Computed values

EAM (force field) gives Fe3Ni5 in Amm2 a bulk elastic modulus of 139 GPa.

LDA (VWN) gives a sheet of Bi2Te3 in R-3m (2 layers) a computed minimum direct band gap of 0.549 eV. Measurements on bulk Bi2Te3 (R-3m) find a smallest direct gap of 0.18 eV.

PBEsol gives the (001) facet of Ni3Sn4 in No. 12 (film thickness 5.0 Å) a vacuum work function of 4.43 eV.

PET-MAD-S 1.6 (machine-learned potential) gives CdHgZnS3 in No. 156 an E_f of -0.66 eV atom⁻¹.

PBEsol predicts that a chlorine substitutional on sulfur (Cl_S) in ordered CdS0.5Se0.5 in No. 156 (Cl doping level: 11.1%) has a lattice parameter a of 4.245 Å, a unit-cell edge length c of 6.916 Å, an average distance from the impurity site to the 4 nearest atoms of 2.795 Å and a volume change per atom of 1.877 %.

PBEsol predicts that a neutral gallium-on-antimony antisite defect (Ga_Sb) (next to 3 Ga and 1 In) in ordered In0.4Ga0.6As0.6Sb0.4 in No. 8 (30-atom host supercell) has a mean outward relaxation of the nearest neighbours around the defect of -0.166 Å and a max. displacement of host atoms of 0.173 Å.

revPBE gives Ca6SnPbO2 in No. 225 (remark: doubtful: it includes the strain energy of another functional's geometry) an E_f of -1.49 eV atom⁻¹.

HSE06@PBE gives a neutral silicon-on-sulfur antisite defect (Si_S) in tetragonal silicon disulfide (24-atom host supercell) a computed occupied-unoccupied gap of 1.373 eV.

PBEsol predicts that the (110) facet of ordered W0.5Mo0.5Si2 in No. 12 (film thickness 8.9 Å) has a mean nearest-neighbour (NN) spacing of 2.541 Å, a film thickness measured between the outermost atomic centers of 7.644 Å and a closest atom–atom distance of 2.512 Å.

PBE gives a neutral Cd interstitial in Hf2AgCd in P4mm (under -1.5% of biaxial strain in the (001) plane, 32-atom cell) a density of states within about 0.4 eV of the Fermi energy of 0.495 states/eV per atom.

rev-vdW-DF2 predicts that a (001)-cut slab of Rb2CaH4 (thickness of about 15 Å, with substitution of the outermost H by Cl) has an ionization potential of 5.45 eV.

PBE0@PBE predicts that a two-dimensional structure of WSSe has a computed largest gap near E_F of 3.088 eV and a computed occupied-unoccupied gap of 3.088 eV.

PW91 predicts that the (010) surface of monoclinic HfO2 in P21/c (10.4 Å film) (remark: doubtful: the cell's symmetry or starting geometry may have kept it from a lower structure) has an ionization potential of 3.76 eV.

PBE+D3(BJ) gives a neutral In vacancy (site 2 of 3) in In3GaSe4 in P3m1 (32-atom cell) a mean outward relaxation of the nearest neighbours around the defect of -0.407 Å and a max. displacement of host atoms of 1.679 Å.

PBE gives a neutral missing nitrogen atom (v_N) in antiperovskite Ti3TlN (35-atom host supercell) (remark: doubtful: the moment doesn't fit the electron count, so bands are partly filled on this k-mesh) a M_tot per cell of 1.121 μB and a maximum spin magnetic moment on a single atom of 0.038 μB.

PBE predicts that a nickel substitutional on iron (Ni_Fe) in lithium niobate-type TiFeO3 (1 in every 8 substituted) has a lattice parameter a of 5.098 Å, a unit-cell edge length c of 13.87 Å, an average distance from the impurity site to the 6 nearest atoms of 2.079 Å and a volume change per atom of -0.122 %.

r2SCAN predicts that a (111)-cut slab of aluminum (thickness of about 12 Å, with substitution of the outermost Al by In) has a density of states within about 0.2 eV of the Fermi energy of 0.432 states/eV per atom.

HSE06@PBE gives the (010) facet of ordered Sn0.5Ge0.5N in No. 46 (film thickness 3.8 Å) an electron affinity of 3.60 eV.

optB88-vdW gives I substituting for Te (site 3 of 4) in WTe2 in Pmn21 (1 in 16) (remark: doubtful: it includes the strain energy of another functional's geometry) an energy of substitution of 0.14 eV.

PBEsol predicts that the (10-10) facet of RhPt in No. 166 (film thickness 6.3 Å) has a vacuum work function of 5.34 eV.

PBEsol gives the (0001) facet of scandium oxide in No. 167 (film thickness 7.2 Å) an electron affinity of 3.54 eV.

PBE+D3(BJ) gives an iodine substitutional on tellurium (I_Te) (site 4 of 6) in BiSbGa2Te6 in No. 1 (1 in every 18 substituted) a lattice parameter a of 4.312 Å, a unit cell dimension b of 7.135 Å, a unit-cell edge length c of 10.71 Å, an average distance from the impurity site to the 3 nearest atoms of 3.335 Å and a volume change per atom of -3.535 %.

LDA gives the (010) surface of monoclinic ZrO2 in P21/c (5.2 Å film) a computed minimum direct band gap of 2.551 eV. Experimentally, bulk ZrO2 (monoclinic, P21/c) has a smallest direct gap of 5.3 eV (electron energy loss spectroscopy).

PBE gives iron monoboride in No. 63 an E_f of -0.38 eV atom⁻¹. Measurements on FeB (Pnma) find a formation enthalpy of -71.13 kJ/mol, or -0.3686 eV/atom (298 K).

PBEsol predicts that ordered CsSn0.5Ge0.5Br1.5Cl1.5 in No. 47 has an E_f of -1.37 eV atom⁻¹.

PBEsol gives RbBSe3 in P21/c a mean atomic volume of 26.3 Å3/atom. In experiments on it, the volume is 26.77 Å³/atom (diffraction).

HSE06 predicts that ordered Sc0.25In0.75N in No. 6 has a computed largest gap near E_F of 1.688 eV and a computed occupied-unoccupied gap of 1.688 eV.

PBEsol gives the (111) facet of δ-titanium hydride in No. 225 (film thickness 7.7 Å) a density of states within about 0.2 eV of the Fermi energy of 0.766 states/eV per atom.

PBEsol predicts that the (100) facet of TaNbO5 in No. 31 (film thickness 5.8 Å) (remark: doubtful: it includes the strain energy of another functional's geometry) has a specific surface energy of 0.79 J/m².

LDA predicts that a two-dimensional structure of ordered Sn0.5Ge0.5Sb2Se4 in No. 8 (1 monolayer) (remark: doubtful) has an ionization potential of 5.02 eV.

LDA gives the (100) facet of IrSbS in No. 31 (film thickness 5.8 Å) a vacuum work function of 5.11 eV.

PBE predicts that a neutral missing rubidium atom (v_Rb) in RbFeTe2 in No. 15 (relative to the pure elements, supercell of 32 atoms) has a formation energy E_f of 2.25 eV.